{"formula": "wurtzite InSb", "case": "+1% equibiaxial strain in (101̄0)", "experiment": "unstrained InSb (F-43m): highest zone-centre phonon = 184.8 cm⁻¹", "xc": "PBE", "remark": "without LO-TO splitting", "maximum zone-center phonon frequency (no LO-TO splitting) [cm^-1]": 164}
{"formula": "GaS", "case": "sheet, -1.2% equibiaxial in-plane strain", "xc": "WC", "remark": "without LO-TO splitting", "maximum zone-center phonon frequency (no LO-TO splitting) [cm^-1]": 373}